First-principles data

Within PBE, SnGe<sub>3</sub>Si<sub>2</sub>N<sub>8</sub> (#6) (+4.5% shear, axes [010] and [001]) is found to have a mean nearest-neighbour (NN) spacing of 1.808 Å, a d<sub>min</sub>(Sn–first shell) of 1.970 Å and a longest Sn–X distance (X = first-shell neighbor) of 2.029 Å. Within MACE-MPA-0 (machine-learned potential), iridium dioxide (#205) is found to have a bulk modulus B of 262 GPa. Within PBE, Al<sub>2</sub>NP (#115) is found to have an elastic constant C<sub>13</sub> of 95.31 GPa, an elastic constant C<sub>33</sub> of 142.1 GPa, an elastic constant C<sub>44</sub> of 76.28 GPa, a Poisson's ratio (Voigt–Reuss–Hill average) of 0.276, an empirical Vickers hardness estimate of 9.665 GPa and a polycrystalline P-wave velocity of 8.677 km s⁻¹. A sheet of vanadium(IV) telluride (+2% equibiaxial in-plane strain) was studied in LDA, where its DOS near E<sub>F</sub> (about ±0.2 eV) equals 0.828 states/eV per atom, its spin polarisation in the vicinity of the Fermi level equals -12.85 %, its largest single-site spin moment (m<sub>max</sub>) equals 0.260 μ_B and its average in-plane stress σ<sub>2D</sub> (+ tensile, − compressive) equals 1.510 N/m. Within PBE, HfZr<sub>5</sub>N<sub>6</sub> (#12) (+2% biaxial strain parallel to (100)) is found to have a DOS near E<sub>F</sub> (about ±0.4 eV) of 0.309 states/eV per atom. Within LDA, Ta<sub>2</sub>MoHg (#225) (8 GPa) (remark: without LO-TO splitting) is found to have a highest phonon wavenumber at q = 0 (without LO–TO splitting) of 201 cm⁻¹. Within LDA, TiPdNi2Si4 (Pm) (-3% biaxial strain in the (001) plane, other dimensions held) is found to have a DOS near E<sub>F</sub> (about ±0.2 eV) of 0.535 states/eV per atom, an energy relative to the unstrained structure of 27.82 meV/atom and an average of the two in-plane principal stresses (tension taken as positive) of -12.02 GPa. Within GFN1-xTB (tight binding), Chevrel-phase Mo<sub>6</sub>SnS<sub>8</sub> (+1.6% biaxial strain parallel to (10-10)) is found to have a V/N of 19.1 A^3/atom. When unstrained Mo6SnS8 (R-3) is measured, the volume is 18.43 Å³/atom (diffraction). Li<sub>2</sub>TaOsO<sub>6</sub> (#146) (+2.4% equibiaxial strain in (0001), other strain components zero) was studied in LDA, where its magnetic moment per atom equals 0.14 μ_B/atom. Cr<sub>2</sub>SbTe (#187) (+1.2% biaxial strain parallel to (0001)) was studied in r²SCAN+rVV10, where its DOS near E<sub>F</sub> (about ±0.2 eV) equals 0.288 states/eV per atom, its average Fermi velocity equals 4.654 10⁵ m/s, its spin polarisation in the vicinity of the Fermi level equals 92.06 %, its largest single-site spin moment (m<sub>max</sub>) equals 3.669 μ_B, its energy relative to the unstrained structure equals 2.381 meV/atom and its average of the two in-plane principal stresses (tension taken as positive) equals 1.516 GPa. Within SevenNet-0 (machine-learned potential), Ga<sub>2</sub>Al<sub>3</sub>P<sub>3</sub>As<sub>2</sub> (#8) is found to have a V/N of 21.8 A^3/atom. Within MACE-MPA-0 (machine-learned potential), La2BiFeO6 (R-3) is found to have a V/N of 14.9 A^3/atom. Within PBE, SnGeO<sub>4</sub> (#119) (-1.2% uniaxial strain parallel to [001]) is found to have an a of 3.937 Å, a unit cell dimension c of 9.699 Å, a D<sub>calc</sub> of 5.641 g cm⁻³, a mean nearest-neighbour (NN) spacing of 1.942 Å, a d<sub>min</sub>(Ge–first shell) of 1.872 Å and a longest Ge–X distance (X = first-shell neighbor) of 1.997 Å. Within PBEsol, Pb2ZrTiO6 (P4mm) (+1.6% biaxial strain in the (001) plane) is found to have a V/N of 13.6 A^3/atom. Within PBE+U, EuNd<sub>3</sub>Co<sub>3</sub>Ge<sub>8</sub> (#25) is found to have an a of 4.213 Å, a b-axis length of 4.291 Å and a unit cell dimension c of 16.46 Å. WMoO<sub>6</sub> (#123) was studied in PET-MAD-S 1.6 (machine-learned potential), where its V/N equals 13.6 A^3/atom. vacancy-ordered double perovskite cesium hexabromopalladate (#225) was studied in PBEsol, where its V/N equals 32.8 A^3/atom. SrFe<sub>2</sub>HfO<sub>6</sub> (#146) (+3% biaxial strain parallel to (0001)) was studied in mBJ, where its magnetic moment per atom equals 0.00 μ_B/atom. Within r2SCAN, α-disodium disulfide is found to have a V/N of 22.0 A^3/atom. As measured, NaS (R-3m) has a volume of 26.23 Å³/atom (diffraction). Within r2SCAN, HfSi<sub>2</sub>CGe<sub>2</sub> (#156) is found to have a DOS near E<sub>F</sub> (about ±0.2 eV) of 0.367 states/eV per atom. Mg2SnGeO6 (R3) was studied in LDA (remark: doubtful), where its orientationally averaged effective hole mass (harmonic average) equals 1.826 m0. Within PBE, Na2In2GeS6 (Cc) (+0.75% uniaxial strain along [100]) is found to have a calculated energy band gap of 2.24 eV. Experimentally, unstrained Na2In2GeS6 (Cc) has a band gap of 3.17 eV (powder, 298 K, UV-vis diffuse reflectance). SbTaBi<sub>2</sub>Br<sub>2</sub> (#187) was studied in optB88-vdW, where its V/N equals 27.4 A^3/atom. Sc4AlN5 (R-3m) was studied in SevenNet-0+D3(BJ) (machine-learned potential), where its Hill-averaged shear modulus G<sub>H</sub> equals 116.9 GPa, its aggregate Young's modulus Y (VRH) equals 301.4 GPa, its elastic constant C<sub>11</sub> equals 385.7 GPa, its elastic constant C<sub>12</sub> equals 169.2 GPa, its elastic constant C<sub>13</sub> equals 155.1 GPa and its elastic constant C<sub>33</sub> equals 419.1 GPa.